DFT results

[WC] CaZrRhAl in F4̄3m: calculated smallest direct gap = 1.122 eV
[MS1] Cs2CdS2 in Ibam, +1.6% biaxial strain in the (010) plane: energy relative to the unstrained cell = 1.774 meV/atom, mean in-plane stress, positive in tension = 0.569 GPa
[HSE06] PbZn₃Se₂Te₂ in Cm: hole mass (harmonic mean over directions) = 0.629 m_e
[MACE-MPA-0 (machine-learned potential)] Cs3TaS2Se2 in Fmm2, -1% biaxial strain in the (001) plane: energy relative to the unstrained cell = 0.845 meV/atom, mean in-plane stress, positive in tension = -0.348 GPa
[r²SCAN] zinc-blende HgSe in F4̄3m, -3% (111) biaxial strain (remark: without LO-TO splitting): top optical phonon = 131 cm-1; vs measured: unstrained HgSe (F-43m): highest zone-centre phonon = 133 cm⁻¹ (90 K, Raman scattering)
[r²SCAN] RaAlInTe₄ in I222, -1.2% [100] uniaxial strain: volume = 38.7 Å³/atom
[r²SCAN] ordered Sr₀.₅Ca₀.₅O in P4/mmm: highest zone-centre vibration of the computed cell = 386.4 cm⁻¹, energy of mixing from SrO and CaO in the Fm-3m structure = 54.25 meV/atom
[revPBE0] In₇As₂Sb₅ in R3m: calculated band gap = 0.40 eV
[r²SCAN] Ti₃Nb₂AlRu₆ in C2/m: density = 9.062 g/cm³, mean distance to the nearest neighbour = 2.646 Å, lattice constant a = 8.727 Å, lattice constant b = 6.176 Å, lattice constant c = 6.904 Å, β of the conventional cell = 108.5 °
[GGA-PBEsol] Ga₂SbSe in P4/mmm: volume = 21.7 Å³/atom
[r²SCAN] Mg₃Au₂Cu in Cmmm: lattice constant a = 4.503 Å, lattice constant b = 13.51 Å, lattice constant c = 3.308 Å, density = 8.751 g/cm³, mean distance to the nearest neighbour = 2.765 Å
[HSE06] Li2SrCaSb2 in P-3m1: energy of formation = -1.06 eV/atom
[HSE06] TaPbP in P4/nmm: energy of formation = 0.35 eV/atom
[HSE12s+SOC] LaGaOSe₂ in Pbcm: calculated band gap = 2.49 eV
[vdW-DF2] ordered Mg₀.₄Zn₀.₆S₀.₈Se₀.₂ in I4̄m2: energy of formation = -1.21 eV/atom
[HSE06+BSE] InMoO₄F in C2/m: binding energy of the lowest direct exciton = 2.220 eV, energy of the lowest bright exciton = 3.835 eV, refractive index at 589 nm with excitons = 1.823
[HSEsol] Ca₃SnSe₄ in P4/mmm, -1.6% (001) biaxial strain: calculated band gap = 0.44 eV
[PBEsol+D3(BJ)] Zn₂Al₂Se₅ in P3̄m1: bulk modulus = 52 GPa
[GGA-PBEsol] ZnTlAlSe₃Te in P1, -1.5% (001) biaxial strain (remark: without LO-TO splitting): top optical phonon = 353 cm-1
[rVV10] Au₂CS₃ in P2₁/m: bulk modulus = 31 GPa
[HSE06] ordered BaAl₁.₅In₀.₅O₄ in P3 (remark: doubtful: it includes the strain energy of another functional's geometry): energy of mixing from BaAl2O4 and BaIn2O4 in the P6322 structure = 8.379 meV/atom
[HSE06] Nb₄TaMo in P3̄m1: calculated band gap = 0.00 eV
[HSE06] BaLa₂Pt in R3m: energy of formation = -0.63 eV/atom
[GGA-PBEsol] ZrVB₄ in Immm, cell parameters taken from TaVB₄: electron-phonon coupling constant λ = 0.241, electrons' mean free path at 300 K = 14.61 nm